formula	space group	method	result	expt.
Pd5Au2In2	Cmcm, no. 63	r2SCAN	density 12.95 g/cm³; energy above competing phases 22 meV/atom; cohesive energy 4.00 eV/atom; states at Fermi level 0.28 per eV per atom	-
K7GeO4(PO4)	P21, no. 4	HSE06	volume 18.8 Å³ per atom	-
PrMo2Si2C	P4/mmm, no. 123	Meep, on r²SCAN	wire grid's extinction ratio at 365 nm 32.6 dB; wire grid's transmittance at 365 nm 65 %	-
silica	C2/m, no. 12	r2SCAN	shear modulus 55 GPa; Young's modulus 135 GPa	SiO2 (P3221): shear modulus = 44.1 GPa (single crystal, Hill average of measured single-crystal constants); SiO2 (amorphous, fused quartz): Young's modulus = 73 GPa